DFT results

- BaAuIn2 (Cmcm): DFT (r2SCAN) average volume per atom 28.7 Å^3/atom
- orthorhombic PrI2Br (No. 63): r2SCAN+rVV10 average volume per atom 36.4 Å^3/atom
- cubic Be4MnSc (No. 216): DFT (r2SCAN) average volume per atom 10.9 Å^3/atom
- rhombohedral TcMnBr6 (No. 148): r2SCAN+U+rVV10 average volume per atom 26.3 Å^3/atom
- orthorhombic Ga2Ru2Ca3Si4 (No. 71): DFT (r2SCAN) average volume per atom 19.2 Å^3/atom
- rhombohedral Mn3B (No. 166): DFT (r2SCAN) average volume per atom 18.3 Å^3/atom
- orthorhombic CrMn2BrCl5 (No. 31): r2SCAN+U+rVV10 average volume per atom 22.8 Å^3/atom
- LuZn2Al2 (Cmmm): DFT (r2SCAN) average volume per atom 17.1 Å^3/atom
- monoclinic Ni5Sr2O12 (No. 12): r2SCAN+rVV10 average volume per atom 11.9 Å^3/atom
- orthorhombic WTaB3 (No. 63): DFT-PBE average volume per atom 9.7 Å^3/atom
- CsCl-type CsAu (Pm-3m): DFT-PBE average volume per atom 41.8 Å^3/atom; vs expt.: volume 38.60 Å³/atom (293 K, diffraction)
- orthorhombic ZnPt2K2 (No. 72): DFT-PBE average volume per atom 29.9 Å^3/atom
- tetragonal WOCl4 (No. 79): r2SCAN+rVV10 average volume per atom 23.1 Å^3/atom; vs expt.: volume 23.94 Å³/atom (diffraction)
- rhombohedral GdCl (No. 166): DFT (r2SCAN) average volume per atom 29.5 Å^3/atom
- MnWF6 (R-3): r2SCAN+U average volume per atom 14.3 Å^3/atom
- CrB-type NiB: DFT-PBE average volume per atom 8.1 Å^3/atom; vs expt.: volume 8.02 Å³/atom (diffraction)
- trigonal Co2Sr2Rb2O7 (No. 162): r2SCAN+U average volume per atom 16.6 Å^3/atom
- monoclinic TaNiSr2O6 (No. 12): DFT (r2SCAN) average volume per atom 12.9 Å^3/atom
- La4OsI5 (C2/m): r2SCAN+rVV10 average volume per atom 38.4 Å^3/atom
- Li3RhSi (R-3m): r2SCAN+rVV10 average volume per atom 14.1 Å^3/atom
- monoclinic PdPS (No. 14): HSEsol average volume per atom 17.0 Å^3/atom
- hexagonal Bi2O3 (No. 186): r2SCAN+rVV10 average volume per atom 15.0 Å^3/atom; vs expt.: Bi2O3 (P-421c): volume 16.88 Å³/atom (diffraction)
- orthorhombic CaLiF3 (No. 62), without spin polarization: DFT-PBE average volume per atom 13.2 Å^3/atom
- tetragonal MnH2F4 (No. 140): r2SCAN+U+rVV10 average volume per atom 9.1 Å^3/atom